Simulation summary

Br$_{2}$Ti [P$\bar{3}$m1] by PBE+D3(BJ) → volume 22.6 A^3/atom
ordered Ga$_{0.75}$Al$_{0.25}$As [Cm] by PET-MAD-S 1.6 (machine-learned potential) → volume 22.9 A^3/atom
diamond (C) by DFT-PBEsol → volume 5.6 A^3/atom [experiment: volume 5.67 Å³/atom (293 K, diffraction)]
CN$_{2}$NbW$_{2}$ [P$\bar{6}$m2], uniaxial strain ε = -1.2% along [0001] by PET-OMAD-S (machine-learned potential) → volume 10.3 A^3/atom
I$_{6}$KPtRb [F$\bar{4}$3m], uniaxial strain ε = +0.75% along [111] by MACE-MPA-0 (machine-learned potential) → volume 42.4 A^3/atom
As$_{4}$Mo$_{4}$PW [Cm], (001) biaxial strain, ε = +2.4% by PET-MAD-S 1.6 (machine-learned potential) → volume 16.4 A^3/atom
ordered WSe$_{0.5}$Te$_{1.5}$ [P$\bar{3}$m1], ordered P$\bar{3}$m1 structure with 20% unlike-atom pairs by PET-OMat-S+D3(BJ) (machine-learned potential) → volume 23.3 A^3/atom
NiW [P4/mmm], (001) biaxial strain, ε = +0.8% by CHGNet 0.3.0 (machine-learned potential) → volume 13.3 A^3/atom
HfNb3O8 [Immm], -2.4% biaxial strain in the (001) plane by DFT-r2SCAN → volume 11.5 A^3/atom
InOH [Fddd] by r²SCAN+D3(BJ)-ATM → volume 11.8 A^3/atom
InAl2P3 [Pmm2], -1.2% biaxial strain in the (010) plane by MACE-MPA-0 (machine-learned potential) → volume 22.2 A^3/atom
shandite-type Ni$_{3}$Pb$_{2}$Se$_{2}$ [R$\bar{3}$m], (10$\bar{1}$0) biaxial strain, ε = +0.75% by MACE-MPA-0 (machine-learned potential) → volume 19.5 A^3/atom [experiment: unstrained Ni3Pb2Se2 (R-3m): volume 18.59 Å³/atom (diffraction)]
vacancy-ordered double perovskite Cs$_{2}$I$_{6}$Pt, (001) biaxial strain, ε = +2.4% by DFT-PBEsol → volume 40.7 A^3/atom [experiment: unstrained Cs2I6Pt (Fm-3m): volume 40.73 Å³/atom (diffraction)]
ordered Ta$_{0.5}$Nb$_{0.5}$P [R$\bar{3}$m] by DFT-PBEsol → volume 15.8 A^3/atom
rocksalt PbS by PW91 → volume 27.0 A^3/atom [experiment: volume 26.15 Å³/atom (diffraction)]
CaCuOS [Cmcm] by DFT-PBE → volume 15.6 A^3/atom